{"compound": "SnCdS2", "space_group": "P4/mmm", "method": "PBEsol", "remark": "without LO-TO splitting", "ω_max(Γ) [cm-1]": 198}
{"compound": "LuScAl2O6", "space_group": "R32", "method": "SevenNet-0 (machine-learned potential)", "remark": "without LO-TO splitting", "ω_max(Γ) [cm-1]": 747}
{"compound": "SnPbO₃", "space_group": "Cmcm, No. 63", "method": "MACE-MPA-0+D3(BJ) (machine-learned potential)", "remark": "without LO-TO splitting", "ω_max(Γ) [cm-1]": 607}
{"compound": "ZrTa2N3", "space_group": "C2/m", "method": "MACE-MPA-0 (machine-learned potential)", "remark": "without LO-TO splitting", "ω_max(Γ) [cm-1]": 548}
{"compound": "paraelectric CsH₂PO₄", "system": "-4.5% strain along [001], no Poisson relaxation", "measured": "unstrained CsH2PO4 (P21): highest zone-centre phonon = 2680 cm⁻¹ (80 K, Raman)", "method": "PBEsol", "remark": "without LO-TO splitting", "ω_max(Γ) [cm-1]": 2462}
{"compound": "PbSnBr6", "space_group": "P312", "method": "vdW-DF-C09", "remark": "without LO-TO splitting", "ω_max(Γ) [cm-1]": 200}
{"compound": "Ge₃Sb₄", "space_group": "Fd3̄m, No. 227", "method": "r2SCAN", "remark": "without LO-TO splitting", "ω_max(Γ) [cm-1]": 183}
{"compound": "WC-type MoP", "measured": "highest zone-centre phonon = 409 cm⁻¹ (single crystal, Raman at room temperature)", "method": "LDA", "remark": "without LO-TO splitting", "ω_max(Γ) [cm-1]": 422}
{"compound": "ordered In₀.₂₅Ga₀.₇₅Se₀.₅S₀.₅", "space_group": "P3m1, No. 156", "system": "+3% strain along [11̄00], no Poisson relaxation", "method": "PBE+D3(BJ)", "remark": "without LO-TO splitting", "ω_max(Γ) [cm-1]": 310}
{"compound": "CsBr", "space_group": "Fm3̄m, No. 225", "system": "at the lattice parameters of CsCl", "measured": "unstrained CsBr (Pm-3m): highest zone-centre phonon = 76.39 cm⁻¹ (measured phonon dispersion)", "method": "r2SCAN", "remark": "without LO-TO splitting", "ω_max(Γ) [cm-1]": 99}
{"compound": "MgGeN₂", "space_group": "R3m, No. 160", "system": "under biaxial strain of +1.6% in the (0001) plane", "method": "PBEsol", "remark": "without LO-TO splitting", "ω_max(Γ) [cm-1]": 804}
{"compound": "TiBaO₃", "space_group": "Pm3̄m, No. 221", "system": "at the lattice parameters of PbTiO₃", "measured": "unstrained TiBaO3 (P4mm): highest zone-centre phonon = 515 cm⁻¹ (single crystal, Raman)", "method": "SevenNet-l3i5 (machine-learned potential)", "remark": "without LO-TO splitting", "ω_max(Γ) [cm-1]": 488}